{"formula": "cubic Cu2MnIn", "sg": "#225", "experimental value": "a = 6.186 Å (L2_1 (Heusler))", "xc": "BLYP", "lattice constant a [Å]": 6.326}
{"formula": "PrRu4P12", "sg": "Im-3", "xc": "RPBE", "remark": "4f moments left out", "magnetization M [μ_B/atom]": 0.00}
{"formula": "alpha-SnSe", "sg": "#62", "experimental value": "bulk modulus 39.8 GPa (GeS-type orthorhombic (Phase I), powder, 300 K, EOS fit to synchrotron XRD P-V data)", "xc": "rev-vdW-DF2, Reuss's bound, as under hydrostatic pressure", "compression modulus [GPa]": 29}
{"formula": "EuZnGeS4", "sg": "Fddd", "experimental value": "volume 23.04 Å³/atom (296 K, diffraction)", "xc": "DFT (PBE)", "volume [Å³ per atom]": 23.0}
{"formula": "Nb2CAs MAX phase", "sg": "P63/mmc", "experimental value": "a = 3.31, c = 11.9 Å (MAX phase)", "xc": "vdW-DF3-opt2", "lattice constant a [Å]": 3.323, "lattice parameter c [Å]": 11.933}
{"formula": "cubic HoNiSb", "sg": "#216", "xc": "BEEF-vdW", "enthalpy of formation [eV per atom]": -0.87}
{"formula": "1T-TiSe2", "sg": "#164", "experimental value": "C11 120 GPa (trigonal, single crystal, inelastic neutron scattering), C12 42 GPa (trigonal, single crystal, inelastic neutron scattering)", "xc": "LAK", "G (polycrystalline average) [GPa]": 18.5, "orientation-averaged Young's modulus [GPa]": 46.1, "ν (polycrystalline)": 0.250, "elastic constant C11 [GPa]": 111, "elastic constant C12 [GPa]": 25.0, "elastic constant C13 [GPa]": 9.6}
{"formula": "hexagonal ReB4", "sg": "#194", "xc": "HSEsol", "elastic constant C33 [GPa]": 1118, "elastic constant C44 [GPa]": 216, "elastic constant C66 [GPa]": 250}